zinc-blende CdTe (F-43m), -0.5% biaxial strain in the (110) plane by PET-OMAD-S (machine-learned potential) → volume per atom 34.1 A^3/atom; vs lab value: unstrained CdTe (F-43m): volume = 34.01 Å³/atom (diffraction)
Ta2O5 (Cmmm), +1% biaxial strain in the (100) plane, other dimensions held by r2SCAN meta-GGA → mean nearest-neighbour (NN) spacing 1.948 angstrom, minimum first-shell distance around O 1.914 angstrom, distance from O to its farthest first-shell neighbor 2.230 angstrom
HfZr (P-6m2), at 1.5 GPa by DFT (PBE) → calculated energy gap 0.00 eV
PtCu₂Al (C2/m), -1% uniaxial deformation along [100] by DFT (PBE) → volume per atom 13.5 A^3/atom
Sc5AlIn2N8 (P2) by HSE06 hybrid DFT → calculated energy gap 2.52 eV
NbSeI2, sheet by HSE06 hybrid DFT → calculated energy gap 1.38 eV
ordered YPtAs₀.₅Sb₀.₅ (R3m) by MACE-MPA-0 (machine-learned potential) → G_H 32.70 GPa, Hill Young's modulus E_H 88.86 GPa, second-order elastic constant C11 154.6 GPa, second-order elastic constant C12 83.32 GPa, second-order elastic constant C13 75.93 GPa, second-order elastic constant C33 163.4 GPa
ordered Ba₀.₅Ca₀.₅HfO₃ (P4/mmm) by r2SCAN meta-GGA → m_e* 0.48 m_e
ZrMoN₂ (P6̄m2), +2% (101̄0) biaxial strain, out-of-plane dimension fixed by r2SCAN meta-GGA → density of states within about 0.2 eV of the Fermi energy 0.303 states/eV per atom, total energy per atom referenced to zero strain 16.72 meV per atom, average in-plane stress (tensile positive) 12.08 GPa
WMo₂ReS₈, atomically thin sheet by GFN1-xTB (tight binding) → density of states within about 0.2 eV of the Fermi energy 0.300 states/eV per atom
LiCdPtSn (F4̄3m) by PET-MAD-S 1.6 (machine-learned potential) → compression modulus 98 GPa
B₁₂GeC₂ (Cm), +2.4% uniaxial deformation along [001] by rev-vdW-DF2 (remark: doubtful) → m_e* 0.42 m_e